{"formula": "H4NI", "sg": "P4/nmm", "xc": "BEEF-vdW", "volume per atom [Å^3/atom]": 15}
{"formula": "YHfP2", "sg": "R-3m, No. 166", "xc": "PET-MAD-S 1.6 (machine-learned potential)", "elastic stiffness coefficient c44 [GPa]": 94.30, "polycrystalline Poisson's ratio ν (Hill average)": 0.242, "longitudinal wave velocity of the polycrystalline aggregate [km s⁻¹]": 5.428, "transverse wave speed cT in a polycrystalline solid [km s⁻¹]": 3.166, "θD from the mean sound velocity [K]": 384.8}
{"formula": "SiP", "sg": "P-3m1", "xc": "HSE12", "calculated minimum direct band gap [eV]": 2.926, "measured": "SiP (Cmc21): band gap 1.71 eV"}
{"formula": "Cd2Ga2O5", "sg": "R3m, No. 160", "case": "on the lattice of Cd2In2O5", "xc": "GGA-PBEsol", "lowest zone-center optical phonon frequency (negative if imaginary) [cm-1]": -116.6}
{"formula": "ordered HfSn0.5Si0.5O4", "sg": "Cmm2, No. 35", "xc": "GGA-PBEsol", "formation enthalpy [eV per atom]": -2.9}
{"formula": "BaGa4Al3", "sg": "P4/mmm, No. 123", "xc": "vdW-DF-C09", "mean density of states in a window of roughly ±0.2 eV centred on EF [states/eV per atom]": 0.295}
{"formula": "Ta2V3Cr", "sg": "R-3m, No. 166", "xc": "HSE", "remark": "without LO-TO splitting", "ω_max(Γ) [cm-1]": 391}
{"formula": "La2Ag3NiAl2", "sg": "P3m1, No. 156", "xc": "PET-OMat-S (machine-learned potential)", "GH [GPa]": 26.37, "VRH Young's modulus [GPa]": 70.29, "elastic stiffness coefficient c11 [GPa]": 117.3, "elastic stiffness coefficient c12 [GPa]": 60.32, "elastic stiffness coefficient c13 [GPa]": 46.75, "elastic stiffness coefficient c33 [GPa]": 94.65}
{"formula": "Fr2Li3I4Br", "sg": "C2/m, No. 12", "xc": "r²SCAN+D3(BJ)-ATM", "calculated bandgap [eV]": 4.5}
{"formula": "La4O", "sg": "Pm-3m, No. 221", "xc": "GGA-PBEsol", "formation enthalpy [eV per atom]": -1.2}
{"formula": "Ga2Se5", "sg": "I4/m, No. 87", "xc": "GGA-PBEsol", "formation enthalpy [eV per atom]": -0.4}
{"formula": "TaPt", "sg": "Pmma", "xc": "DFT-LDA", "remark": "without LO-TO splitting", "ω_max(Γ) [cm-1]": 183}
{"formula": "CaCd2ZnSe4", "sg": "R3m, No. 160", "xc": "DFT-LDA", "volume per atom [Å^3/atom]": 27}
{"formula": "Au2AgCuIn2", "sg": "C2, No. 5", "xc": "GGA-PBEsol", "mean density of states in a window of roughly ±0.2 eV centred on EF [states/eV per atom]": 0.252}
{"formula": "AlGeTe3", "sg": "P-31m, No. 162", "xc": "r²SCAN+rVV10", "volume per atom [Å^3/atom]": 30}
{"formula": "B31 NiSi", "case": "+0.75% uniaxial strain along [010]", "xc": "PBEsol+DMFT", "calculated bandgap [eV]": 0.0, "measured": "unstrained NiSi (Pnma): band gap 0 eV (a metal, no gap)"}